Calculated properties

1. LaScPd₆ in P4/mmm, neutral antisite scandium on the palladium sublattice (next to 8 Pd and 4 Sc), 32-atom host supercell, chemical potentials taken from the elemental phases: PBEsol (remark: doubtful) formation energy -0.90 eV
2. CoCu in R3̄m: PET-OMat-S (machine-learned potential) lowest optical phonon at the zone centre (negative if imaginary) 83.91 cm⁻¹
3. GeSb3 in R-3m: r²SCAN+SOC (remark: doubtful) energy of mixing from Sb and Ge in the R-3m structure 15.76 meV/atom
4. CoNi₂Sn₄ in C2/m: PBEsol elastic Debye temperature 320.6 K
5. A15 Nb₃Al: r2SCAN formation energy -0.23 eV per atom; vs lab value: formation enthalpy = -77 kJ/mol (powder, 298 K, Knudsen effusion vapour pressure)
6. Co₂Pd₃Ni in P3m1, (112̄0) facet, 3.9 Å slab: PBEsol work function 4.71 eV
7. SrLaNiO₄ in I4mm, (100) facet, 9.5 Å slab: PBEsol (remark: doubtful) surface energy 1.24 J/m²
8. ZrPt₅As in P4/mmm, gallium at the arsenic position, 1-in-4 replacement: r2SCAN density of states within about 0.4 eV of the Fermi level 0.338 states/eV per atom
9. Ga₆Al₂N₅As₃ in P1, neutral vacancy on the nitrogen sublattice (site 1 of 5), 32 atoms/cell: r2SCAN mean outward shift of the defect site's first shell of neighbours -0.009 Å, largest shift of a host atom 0.871 Å
10. Zn10STe9 in P1, neutral Te vacancy (site 5 of 9), 40-atom cell, from the pure elements: PBEsol formation energy 2.88 eV
11. Zr₃VSe₈ in R3̄m: rVV10 lowest optical phonon at the zone centre (negative if imaginary) 53.42 cm⁻¹
12. La₄PtPd₃ in Pmm2: rMS-RPBEl (remark: doubtful: it includes the strain energy of another functional's geometry) formation energy -0.90 eV per atom
13. B1 InN, cadmium at the indium position, 1-in-16 replacement: PBEsol substitution energy 1.40 eV
14. Ga₆Ge₅ in R3̄c, neutral antisite germanium on the gallium sublattice, Ga-rich limit, 44-atom supercell: GAM (remark: doubtful: it includes the strain energy of another functional's geometry) formation energy 0.35 eV
15. SrCaF₂ in R3̄m, (101̄0) facet, 11.8 Å slab: r2SCAN work function 2.71 eV
16. Ni₂GaSi in P4/mmm, cobalt at the nickel position, 1-in-16 replacement: r2SCAN density of states within about 0.4 eV of the Fermi level 0.277 states/eV per atom
17. La₂SbO₂ in I4/mmm, (101) facet, 3.8 Å slab: r²SCAN+SOC (remark: doubtful: it includes the strain energy of another functional's geometry) surface energy 0.79 J/m²
18. Cu2GeS2Te in Imm2, (100) surface, 7.8 Å film: r2SCAN surface energy 0.37 J/m²
19. Be₂HgZnSeTe₃ in Pmm2: PBEsol mean distance from Be to its 4 nearest neighbours 2.421 Å
20. Nb₆Ag₃Hg in Amm2: HSE06 volume 17.9 Å³ per atom
21. U3O8 in Cmmm, (100) surface, 10.4 Å film: PBEsol+U largest spin moment on one atom 0.836 μB
22. Pb₄SnSe₂Te₃ in C2/m, iodine at the tellurium position (site 2 of 2), 1-in-9 replacement: r2SCAN lattice constant a 7.900 Å, lattice constant b 4.528 Å, lattice constant c 18.36 Å, mean distance from the doped site to its 6 nearest neighbours 3.430 Å, change in volume per atom 1.070 %
23. V3Ru2Fe2 in R-3m, (0001) surface, 11.8 Å film: r²SCAN+rVV10 (remark: doubtful) surface energy 3.04 J/m²
24. Sr₂CuZn₂Sb₃ in P6₃/mmc, neutral native zinc interstitial, 48 atoms/cell: HSE06 calculated gap between filled and empty levels 0.000 eV
25. CdGa₄Bi₄S in R3m, (010) facet, 6.6 Å slab: HISS (remark: doubtful: it includes the strain energy of another functional's geometry) surface energy 0.40 J/m²
26. ScPdNiGa in F-43m, (110) surface, 8.7 Å film: HSE06 (remark: doubtful: it includes the strain energy of another functional's geometry) surface energy 1.30 J/m²
27. Zr₂TiMoC₄ in P1̄, germanium at the carbon position (next to 2 Mo, 1 Ti and 3 Zr), 1-in-16 replacement: LDA (remark: doubtful: it includes the strain energy of another functional's geometry) substitution energy 2.45 eV
28. LiAgMn₂Zr₂S₈ in Imm2: MACE-MPA-0 (machine-learned potential) (remark: not the ground state) shear modulus (Hill average) 15.87 GPa, Young's modulus (Hill average) 43.72 GPa, highest zone-centre vibration of the computed cell 344.2 cm⁻¹, energy of mixing from LiMnZrS4 and AgMnZrS4 in the Imma structure -2.384 meV/atom, Poisson's ratio (Hill average) 0.377, longitudinal speed of sound in a polycrystal 4.627 km/s
29. Sc3Au2Ga4 in C2/m, Si substituting for Ga (next to 1 Au and 2 Ga), 1 in 16: r²SCAN+rVV10 substitution energy 0.25 eV
30. ScNbO4 in C2/m, Fe substituting for Sc, 1 in 6: HSE06 calculated widest gap near the Fermi level 4.090 eV, calculated gap between filled and empty levels 4.090 eV, net spin moment of the cell 5 μB, largest spin moment on one atom 4.140 μB; vs lab value: undoped ScNbO4 (monoclinic wolframite-type, P2/c): band gap = 4.8 eV (powder, UV-vis diffuse reflectance)
31. MgZnS2 in Pnma, (001) surface, 13.7 Å film: r2SCAN electron affinity 3.09 eV
32. Ta₄Nb₃V in P4/mmm, neutral vacancy on the niobium sublattice (14-fold site), 32 atoms/cell: v2-sregTM density of states within about 0.4 eV of the Fermi level 1.391 states/eV per atom